Simulation summary

Formula  Space group  System  Method  Atomic volume [Å³ per atom]  experimental value
La₃CuGe₃  Imm2  biaxially strained by -1% in the (001) plane  DFT (r2SCAN)  24.7  -
Mg4Se3S  Pm-3m  -  DFT-LDA  19.4  -
ordered Al₀.₅Ga₀.₅N  P3m1  1/1 superlattice  PET-OMat-S+D3(BJ) (machine-learned potential)  11.0  -
Ti₅Rh₃  P4/mmm  -  vdW-DF2  16.2  -
TiVW2  F-43m  -  DFT-LDA  14.6  -
HfZrTiSSe₅  P1  -  BEEF-vdW  26.1  -
ScTe  P6₃/mmc  biaxially strained by +0.8% in the (0001) plane  TM  24.8  unstrained ScTe (P63/mmc): volume 24.71 Å³/atom (293 K, diffraction)
MgSbO₃  R-3  -  SevenNet-0 (machine-learned potential)  12.7  -